Simulation summary

Sc4RuCo (I422) by PET-OMat-S (machine-learned potential) => formation energy per atom -0.3 eV/atom
TaTiSi (P-62m) by HISS => calculated bandgap 0.0 eV
niobium(V) oxide (C2/m), -0.8% uniaxial deformation along [100] by DD-r2SCANH => calculated direct gap Eg,dir 5.228 eV; vs observed: unstrained Nb2O5 (orthorhombic, Pbam): band gap = 3.5 eV
L12 CrNi3, +2% uniaxial deformation along [001] by DFT-r2SCAN (remark: without LO-TO splitting) => highest phonon wavenumber at q = 0 (without LO–TO splitting) 289 cm-1
MgZn4Se5 (I-4m2), -1.5% biaxial strain parallel to (001) by DFT (LDA) => strain energy 2.067 meV atom⁻¹, direction-averaged in-plane stress σip (positive for tension) -1.003 GPa
Ta5MoSi2 (P-4m2) by PBEsol+DMFT => calculated bandgap 0.0 eV
zinc aluminate spinel (Fd-3m), -1.5% biaxial strain parallel to (001) by PET-MAD-S 1.6 (machine-learned potential) => average volume per atom 9 A^3/atom; vs observed: unstrained ZnAl2O4 (Fd-3m): volume = 9.44 Å³/atom (diffraction)
NaAlS2 (P-3m1) by HSE06+BSE => binding energy of the lowest Q = 0 exciton 0.494 eV, real part of the complex refractive index at 589 nm with excitonic effects 2.452
LaZnSi (P-6m2) by DFT-PBEsol => calculated bandgap 0.0 eV
chromium monogermanide (P213), +1.5% biaxial strain parallel to (001) by DFT-PBEsol => density of states within about 0.2 eV of the Fermi energy 0.949 states/eV per atom, spin polarization near the Fermi level 34.72 %, maximum atom-resolved spin moment 0.826 Bohr magnetons, strain energy 5.915 meV atom⁻¹, direction-averaged in-plane stress σip (positive for tension) 4.695 GPa
nickel monosilicide (Pmmn), under +3% shear between [010] and [100] by BEEF-vdW => density of states within about 0.2 eV of the Fermi energy 0.300 states/eV per atom, ⟨vF⟩ 5.688 10⁵ m/s, strain energy 3.927 meV atom⁻¹, σ_shear 3.575 GPa
NiAgZn5 (P4/mmm) by DFT-r2SCAN => density of states within about 0.2 eV of the Fermi energy 0.351 states/eV per atom
BeZn4Se2Te3 (Cm), at a pressure of 3 GPa by evGW0@r2SCAN => calculated bandgap 2.8 eV
Pd5InAs (P4/mmm) by rVV10 => average volume per atom 17 A^3/atom
Ga2AsSb (P4/nmm), on the lattice of In2AsSb by SCAN => density of states within about 0.2 eV of the Fermi energy 0.402 states/eV per atom
BaMgS2 (Cmcm) by SevenNet-l3i5 (machine-learned potential) => average volume per atom 27 A^3/atom
Ca2PtB (R3m) by DFT-PBEsol => average volume per atom 23 A^3/atom
ZrTaC2 (R-3m) by r2SCAN+SOC => average volume per atom 12 A^3/atom
Al5AsSb4 (Imm2) by DFT-r2SCAN => average electron effective mass 0.39 m_e
KLaSi2O6 (Fm-3m) by PBEsol+U => average volume per atom 10 A^3/atom
K2TlInCl8 (I-4) by DFT-r2SCAN => mass density 3.092 g/cm^3, mean distance to the closest neighbouring atom 2.555 Å, a 6.934 Å, length of lattice vector c 15.21 Å, Tl–neighbour distance averaged over the 4 closest atoms 2.462 Å, In–neighbour distance averaged over the 4 closest atoms 2.390 Å
SrYScTe4 (P2/m) by PET-OMAD-S (machine-learned potential) => lowest zone-center optical phonon frequency (negative if imaginary) 46.57 cm-1
Al2Sn4O11 (P-1) by HSE06+D3(BJ) => average volume per atom 12 A^3/atom
orthorhombic magnesium silicon nitride by DFT-r2SCAN => average volume per atom 11 A^3/atom